Simulation summary

According to GLLB-SC, HfZrO4 [Cmmm] (remark: doubtful) has an electron effective mass of 1.01 electron masses.
According to SevenNet-0+D3(BJ) (machine-learned potential), Ga4AlP5 [R3m] has a bulk modulus of 80 GPa.
At the PBE level, cubic Li₃Mn₂Si [Fd3̄m] shows a magnetic moment of 1.01 μB per atom.
At the PBEsol+D3(BJ) level, monoclinic SiGe₅N₈ [Pm] ((001) plane strained biaxially by +3%) shows a hole mass (harmonic mean over directions) of 1.258 m_e.
According to HSE06@PBE, wurtzite CdSe [P6₃mc] (+1% strain along the [0001] axis, no transverse cell relaxation) has a calculated band gap of 1.26 eV. In the lab, unstrained CdSe (wurtzite, P63mc) shows a band gap of 1.73 eV.
According to SCAN, cubic CuS [F4̄3m] has a density of states within about 0.2 eV of the Fermi level of 0.799 states/eV per atom and a mean Fermi velocity of 5.022 10⁵ m/s.
According to MACE-MPA-0 (machine-learned potential), cinnabar HgTe (remark: without LO-TO splitting) has a highest zone-center phonon of 166 cm⁻¹. Measurements on HgTe (zinc blende, F-43m) find a highest zone-centre phonon of 116 cm⁻¹ (film, 1.5 K, resonant Raman scattering).
At the PW91 level, tetragonal BaAg₂O₂ [I4₁/amd] ((110) plane strained biaxially by +0.5%) (remark: doubtful: the differences between the cells may be largely numerical noise or rounding) shows a hole mass (harmonic mean over directions) of 0.688 m_e.
According to r2SCAN, Heusler LuCu2In [Fm-3m] has a density of states within about 0.2 eV of the Fermi level of 0.322 states/eV per atom and a mean Fermi velocity of 7.550 10⁵ m/s.
At the PBEsol level, tetragonal Ti₂CuZnSi₄ [P4̄m2] ((110) plane strained biaxially by +2.4%) shows a calculated band gap of 0.00 eV.
At the EAM (force field) level, trigonal Fe₃Co₁₀Pt [P3m1] (+2% biaxial strain parallel to (0001), zero out-of-plane strain) shows an energy relative to the unstrained cell of 10.33 meV/atom and a mean in-plane stress, positive in tension of 6.887 GPa.
According to PBEsol, monoclinic In₃GaP₂As₂ [Cm] (+4.5% biaxial strain parallel to (001), zero out-of-plane strain) has a mean distance to the nearest neighbour of 2.545 Å, a shortest distance from P to its first shell of neighbours of 2.422 Å and a longest distance from P to its first shell of neighbours of 2.649 Å.
According to PBE, orthorhombic In₅N₄As [Imm2] has a density of 6.449 g/cm³, a mean distance to the nearest neighbour of 2.237 Å, a lattice constant a of 3.661 Å, a lattice constant b of 18.80 Å, a lattice constant c of 5.276 Å and a mean distance from the N site to its 4 nearest neighbours of 2.211 Å.
At the PET-OMat-S (machine-learned potential) level, orthorhombic TaNbN₂ [Pmm2] (pressure: 15 GPa) shows a volume of 10.6 Å³ per atom.
At the PBE level, rhombohedral BaCdSn₂O₆ [R3] shows a formation energy of -1.76 eV per atom.
According to PBEsol, Zr2NO [R-3m] (at 10 GPa) has a density of states within about 0.2 eV of the Fermi level of 0.371 states/eV per atom and a mean Fermi velocity of 7.755 10⁵ m/s.
According to SevenNet-l3i5 (machine-learned potential), monoclinic AgAl₃ [C2/m] ((001) plane strained biaxially by -0.8%) has a volume of 16.8 Å³ per atom.
At the PBEsol level, cubic Al₄SbAs₃ [P4̄3m] shows a hole mass (harmonic mean over directions) of 0.188 m_e, a shear modulus (Hill average) of 35.64 GPa, a Young's modulus (Hill average) of 89.99 GPa, an elastic constant C11 of 96.12 GPa and an elastic constant C12 of 46.68 GPa.
According to rigid-ion Morse (force field), tetragonal SrAl₂ZrO₆ [P4/mmm] (pressure: 8 GPa) has a volume of 9.8 Å³ per atom.
At the PBEsol level, tetragonal Sr₂SnTiO₆ [I4/m] (remark: without LO-TO splitting) shows a highest zone-center phonon of 784 cm⁻¹.
At the PBE+SOC level, FeSi-type OsSi [P2₁3] (remark: doubtful: the gap is so narrow that the bands may be crossed or inverted) shows a calculated band gap of 0.12 eV. In the lab, it shows a band gap of 0.34 eV (cubic).
According to PBEsol, orthorhombic PtNi₃ [Cmmm] has a volume of 11.7 Å³ per atom.
According to PBEsol, rhombohedral W₃Mo₃Co₇ [R3m] (+2% uniaxial deformation along [0001]) has a lattice constant a of 4.666 Å, a lattice constant c of 25.79 Å, a density of 12.82 g/cm³, a mean distance to the nearest neighbour of 2.472 Å, a shortest distance from Mo to its first shell of neighbours of 2.654 Å and a longest distance from Mo to its first shell of neighbours of 3.003 Å.
At the HSE06 level, rhombohedral GeSnSSe [R3m] ((0001) plane strained biaxially by -1%) (remark: doubtful: the step to a band edge, which was taken from another method's bands, may not hold here) shows a calculated smallest direct gap of 0.565 eV.
According to r2SCAN, monoclinic Pt₃CoGeSi₃ [Pm] has a volume of 14.5 Å³ per atom.
According to PBE, monoclinic PdCrO₂ [C2/m] (+1.5% uniaxial deformation along [010]) (remark: doubtful: the average over energy may be far from the value at the Fermi level itself, and can even change the other way) has a density of states within about 0.4 eV of the Fermi level of 0.314 states/eV per atom.
According to PBEsol, tetragonal ScAu₂ [I4/mmm] (in the unit cell of ScCu₂) has a mean distance to the nearest neighbour of 2.669 Å and a mean distance from the Au site to its 14 nearest neighbours of 2.857 Å.
According to rigid-ion Morse (force field), rhombohedral MgGeO₃ [R32] has a bulk modulus of 197 GPa. When MgGeO3 (R-3) is measured, the bulk modulus is 180 GPa (single crystal, high-pressure single-crystal X-ray diffraction).
At the MACE-MPA-0+D3(BJ) (machine-learned potential) level, WMoSe4 [Pmmn] (remark: without LO-TO splitting) shows a highest zone-center phonon of 321 cm⁻¹.
According to PET-OMAD-S (machine-learned potential), trigonal Ag₂PbGeO₄ [P3̄m1] (pressure: 4 GPa) has a volume of 14.4 Å³ per atom.
According to LDA, a 2D form of SnSe₂ has a calculated smallest direct gap of 1.062 eV.
According to LDA, rhombohedral Cd₂SeTe [R3̄m] has a density of states within about 0.2 eV of the Fermi level of 0.342 states/eV per atom and a mean Fermi velocity of 4.936 10⁵ m/s.